Computed values

DFT (LDA) gives the point defect Zn_Ti in 1T-titanium(IV) telluride (P-3m1) (1 in 9) a density of states N(E) averaged over approximately E_F ± 0.4 eV of 0.512 states/eV per atom.
DFT (r2SCAN) gives the point defect Ti_Ta in rhombohedral Li2TaBiO6 (R3) (1 in 4) a net spin magnetic moment per cell of 1 μ_B and a largest local spin magnetic moment μ_spin of 0.231 μ_B.
DFT-PBEsol predicts that a (001) slab of YPt4Ge (about 14 Å thick (on the ordered crystal's own axes), with Lu for the outermost Y) has a vacuum work function of 4.11 eV.
hybrid DFT (HSE06) gives the point defect Fe_Cu (site 1 of 4) in trigonal Mg3ZrCu8 (P3m1) (1 in 24) a density of states N(E) averaged over approximately E_F ± 0.4 eV of 0.358 states/eV per atom, a spin polarization near the Fermi level of -0.47 %, a net spin magnetic moment per cell of 2.789 μ_B and a largest local spin magnetic moment μ_spin of 3.068 μ_B.
vdW-DF2 predicts that the point defect Lu_Y in rhombohedral Y6IrO12 (R-3) (1 in 12) has a net spin magnetic moment per cell of 5.998 μ_B and a largest local spin magnetic moment μ_spin of 1.572 μ_B.
HLE17 predicts that monoclinic AgCd2GaSe4 (Cm) has a calculated widest band gap in the vicinity of the Fermi level of 0.455 eV and a calculated highest occupied to lowest unoccupied eigenvalue gap of 0.455 eV. Experiment gives AgCd2GaSe4 (Pmn21) a band gap of 1.7 eV (293 K, optical absorption edge).
rMS-RPBEl predicts that monoclinic Mo3Ge4Si2 (C2/m) has a density of states N(E) averaged over approximately E_F ± 0.4 eV of 0.175 states/eV per atom.
DFT (r2SCAN) predicts that orthorhombic Li3PTe4 (Pmn2_1) has a cell volume per atom of 30.0 Å^3/atom.
DFT-PBEsol predicts that the (100) surface of Ti3PdAl2 (Cmmm) (9.5 Å film) has a vacuum work function of 4.12 eV.
hybrid DFT (HSE06) predicts that a (11-20) slab of rhombohedral HgGaSbTe (R3m) (11.1 Å film) (remark: doubtful: it includes the strain energy of another functional's geometry) has a surface energy of 0.27 J m-2.
SCAN+rVV10 gives rhombohedral Ti2Se3 (R-3c) a density of states N(E) averaged over approximately E_F ± 0.2 eV of 0.589 states/eV per atom.
hybrid DFT (HSE06) gives a (110) slab of Hf3RuPd2 (about 9 Å thick, with Rh for the outermost Pd) a calculated E_gap of 0.00 eV.
DFT-PBEsol gives orthorhombic Sn2STe (Pmc2_1) a bulk modulus K of 33 GPa.
HISS gives a neutral I vacancy in a sheet of Mg2MnI6 (36-atom cell) an ionization potential of 3.19 eV.
DFT (r2SCAN) gives a neutral Ta vacancy in Ta2Pt9Ni (P4/mmm) (24-atom cell, from the pure elements) an E_form of 3.32 eV.
DFT (r2SCAN) gives monoclinic Al4C3 (tetraaluminium tricarbide) (C2/m) a cell volume per atom of 11.4 Å^3/atom. In the lab, Al4C3 (R3m) shows a volume of 11.39 Å³/atom (diffraction).
DFT-PBEsol gives Mg2Rh6C (Fm-3m) a density of states N(E) averaged over approximately E_F ± 0.4 eV of 0.750 states/eV per atom.
HSE12s predicts that tetragonal BaPt2Zn2 (I4/mmm) has a density of states N(E) averaged over approximately E_F ± 0.2 eV of 0.282 states/eV per atom.
DFT (r2SCAN) predicts that tetragonal Zr2Pd2Ag2InAl (P-4m2) has an a of 4.620 Å and a lattice constant c of 6.688 Å.
GW (G0W0 from r2SCAN) gives monoclinic Sc2AlNbO7 (Cm) a calculated widest band gap in the vicinity of the Fermi level of 6.720 eV and a calculated highest occupied to lowest unoccupied eigenvalue gap of 6.720 eV.
DFT-PBEsol gives the (001) surface of ZrTaSi (I4/mmm) (21.9 Å film) a vacuum work function of 3.16 eV.
DFT (r2SCAN) predicts that Mg2AuSn (P4/mmm) has a calculated E_gap of 0.00 eV.
DFT (r2SCAN) gives the point defect In_Au⁰ in trigonal AuAg8In3 (P3m1) (48-atom cell) an average outward relaxation of the first-neighbor shell around the defect of 0.023 Å and a largest host-atom relaxation distance of 0.052 Å.
r2SCAN+SOC gives the point defect V_Au⁰ in cubic Ti2MoAu (Fm-3m) (32-atom cell, from the pure elements) (remark: doubtful: it includes the strain energy of another functional's geometry) an E_form of 2.74 eV.
HSE06+D3(BJ) gives the point defect P_Se in rhombohedral Sb2S2Se (R-3m) (1 in 7) a calculated widest band gap in the vicinity of the Fermi level of 0.842 eV and a calculated highest occupied to lowest unoccupied eigenvalue gap of 0.000 eV. Experiment gives Sb2S2Se (alloy, Pnma) a band gap of 1.42 eV (film, optical transmission).
DFT (r2SCAN) predicts that a (100) slab of orthorhombic barium metagermanate (6.8 Å film) has an electron affinity of 1.38 eV.
r2SCAN+SOC gives a (001) slab of monoclinic ZrTiN (C2/m) (19.7 Å film) a vacuum work function of 3.76 eV.
hybrid DFT (HSE06) predicts that the (100) surface of Ti2IrGe2 (P4/mnc) (9.6 Å film) has a calculated E_gap of 0.00 eV.
hybrid DFT (HSE06) gives a (11-20) slab of trigonal Cd3ZnS3Te (P3m1) (6.2 Å film) a calculated lowest direct band-gap energy E_dir of 2.664 eV.
PET-OMat-S (machine-learned potential) predicts that Pt2AuAg8 (C2/m) has a polycrystalline shear modulus in the Voigt-Reuss-Hill approximation of 31.14 GPa, a Young's modulus (Voigt–Reuss–Hill average) of 85.42 GPa, a polycrystalline Poisson's ratio ν (Hill average) of 0.371, a polycrystalline longitudinal sound velocity of 3.464 km/s, a transverse acoustic velocity v_T in polycrystalline form of 1.567 km/s and a Debye temperature derived from elastic moduli of 203.6 K.
BLYP gives a (110) slab of orthorhombic Ir5Rh (Amm2) (6.9 Å film) a density of states N(E) averaged over approximately E_F ± 0.2 eV of 1.295 states/eV per atom.
DFT (r2SCAN) gives orthorhombic Ba2Ta5Nb3O12 (Fmmm) a cell volume per atom of 13.0 Å^3/atom.